First-principles data

Within HISS, tetragonal Hf8Rh2AgAu (I4/mmm) (-3% biaxial strain in the (110) plane) is found to have an atomic volume of 19.0 A^3/atom. hexagonal Ca3BPO3 (P63/mmc) was studied in DFT-r2SCAN, where its atomic volume equals 16.4 A^3/atom. tetragonal Sc3MgAg2 (P4/mmm) was studied in r²SCAN+SOC, where its atomic volume equals 21.0 A^3/atom. orthorhombic BaAg2HfSe4 (I222) was studied in AM05, where its atomic volume equals 27.5 A^3/atom. trigonal NbTi5C6 (P-3m1) was studied in DFT-HSE06, where its atomic volume equals 10.2 A^3/atom. Within LDA+U, trigonal SrV2PdO8 (P-3) is found to have an atomic volume of 12.6 A^3/atom. Within DFT-r2SCAN, hexagonal LiSrSb (P-6m2) is found to have an atomic volume of 28.8 A^3/atom. In experiments on LiSrSb (Pnma), the volume is 27.29 Å³/atom (diffraction). Within DFT-PBEsol, cubic MgGa2 (Fd-3m) is found to have an atomic volume of 18.5 A^3/atom. In the lab, MgGa2 (P63/mmc) shows a volume of 19.01 Å³/atom (diffraction). Within DFT-PBEsol, rhombohedral thallium(I) iodate (R3m) is found to have an atomic volume of 17.5 A^3/atom. orthorhombic Ni5Ag (Cmmm) was studied in DFT-r2SCAN, where its atomic volume equals 11.6 A^3/atom. monoclinic WZn (P21/m) was studied in DFT-r2SCAN, where its atomic volume equals 14.8 A^3/atom. orthorhombic Ru3Ni (Pmm2) was studied in r²SCAN+rVV10, where its atomic volume equals 12.7 A^3/atom.